Computed values

crystal, symmetry, system, method, remark, result, lab value
ordered Ge0.2Si0.8, Imma, -, DFT-r2SCAN, -, compression modulus 92 GPa, -
AgScBaSe3, Cmcm, -, DFT-PBEsol, doubtful, "orientationally averaged electronic relative permittivity ε_r,∞ 8.953; direction-averaged n(0) 2.992", -
BaAs, P-62m, -, DFT-r2SCAN, without LO-TO splitting, highest phonon wavenumber at q = 0 (without LO–TO splitting) 243 cm^-1, -
Cu2Ba, Fd-3m, -, DFT (LDA), without LO-TO splitting, highest phonon wavenumber at q = 0 (without LO–TO splitting) 134 cm^-1, -
SiGe, P3m1, -, DFT (LDA), -, theoretical band gap E_g 0.4 eV, "Si0.5Ge0.5 (alloy, amorphous): optical gap 1.43 eV (film, hydrogenated a-Si,Ge:H, about 50 at.% Ge, magnetron sputtered, Tauc plot)"
Mo3S5Te, Cm, -, rVV10, -, conduction-band effective mass 0.73 m_0, -
Al3InP3Sb, P3m1, -, DFT-PBEsol, -, conduction-band effective mass 0.20 m_0, -
InLaF6, R-3, -, DFT-r2SCAN, -, static ε_r 6, -
ScGeTe3, P-31m, -, rev-vdW-DF2, -, formation energy per atom -0.7 eV/atom, -
rhombohedral FeBiO3, R3c, -0.5% axial strain in the [0001] direction, PBEsol+SOC, -, largest atomic spin magnetic moment 3.641 μ_B; largest single-atom μ_orb (magnitude) 0.025 μ_B, "unstrained FeBiO3 (rhombohedrally distorted perovskite, R3c): ordered moment 4.11 μB (single crystal, for Fe)"
Na2RbGd3S6, C2/m, -, DFT-r2SCAN, -, shear sound speed (polycrystalline) 2.524 km/s; θ_D from elastic constants 284.1 K, -
CsCl-type AuLi, -, "(1,1) superlattice", SCAN, -, density of states within about 0.4 eV of the Fermi energy 0.221 states/eV per atom, -
Sn2Ni2ScLa, P-3m1, -, DFT (LDA), -, theoretical band gap E_g 0.0 eV, -
ZrHfSe3Te, P3m1, -0.75% axial strain in the [1-100] direction, r2SCAN+D3(BJ), without LO-TO splitting, highest phonon wavenumber at q = 0 (without LO–TO splitting) 254 cm^-1, -
CuSrCl4, I4/mcm, -, PET-OMat-S+D3(BJ) (machine-learned potential), not the ground state, mean atomic volume 24 A^3/atom, -
Ga5N2P3, R3m, -, BEEF-vdW, -, formation energy per atom -0.2 eV/atom, -
chalcopyrite CdSnP2, I-42d, -, DD-RSH-CAM, -, theoretical lowest direct band-gap energy E_dir 1.124 eV, band gap 1.17 eV
VTiCN, P4mm, -, DFT-HSE06, -, mean atomic volume 9 A^3/atom, -
TlAg2PBr6, R-3, -, DD-RSH-CAM, -, theoretical lowest direct band-gap energy E_dir 3.226 eV, -
Zn4SeSPo2, I-4, -, DFT-PBEsol, -, mean atomic volume 25 A^3/atom, -
TlSrBr3, R3c, -, r2SCAN+rVV10, -, conduction-band effective mass 1.22 m_0, -
Sr2IrZn, R3m, -, DFT-PBEsol, -, compression modulus 26 GPa, -
Zn2Si, Fm-3m, -, PET-MAD-S 1.6 (machine-learned potential), -, compression modulus 73 GPa, -
NbNi, P4/mmm, -, DFT-PBEsol, -, density of states within about 0.2 eV of the Fermi energy 0.920 states/eV per atom; average electron speed at the Fermi level 4.369 10⁵ m/s; G_H 55.75 GPa; Hill Young's modulus E_H 153.7 GPa; elastic stiffness constant C11 327.3 GPa; elastic stiffness constant C12 136.2 GPa, NbNi (amorphous): Young's modulus 130 GPa
RuPdZn2, Fm-3m, -, DFT-PBEsol, -, compression modulus 190 GPa, -
Au2InSb, R-3m, -, r2SCAN+SOC, -, density of states within about 0.2 eV of the Fermi energy 0.433 states/eV per atom; average electron speed at the Fermi level 10.78 10⁵ m/s, -
Al5CuRu4, P-6m2, -, MACE-MPA-0 (machine-learned potential), -, elastic stiffness constant C44 85.32 GPa; Poisson's ratio (Voigt–Reuss–Hill average) 0.296; longitudinal sound speed in the polycrystalline material 5.942 km/s; shear sound speed (polycrystalline) 3.200 km/s; θ_D from elastic constants 442.6 K, -
hexagonal WSi2, P6_222, -0.8% axial strain in the [11-20] direction, DFT-PBEsol, -, lowest q = 0 optical phonon frequency ν_opt (minus sign if imaginary) 155.0 cm^-1, -
ordered Mg0.5Zn0.5Te, I-42d, -0.5% isotropic strain within the (110) plane, DFT-HSE06, -, mean atomic volume 31 A^3/atom, -
Sn3SbO4F3, R3, -, DFT-PBEsol, -, static ε_r 25, -
Ba3SSe2, P-3m1, cell parameters taken from Pb3SSe2, GW (G₀W₀@HSE06), -, theoretical lowest direct band-gap energy E_dir 3.067 eV, -
WFe2Ni, P4/mmm, -, optB88-vdW, -, mean atomic volume 12 A^3/atom, -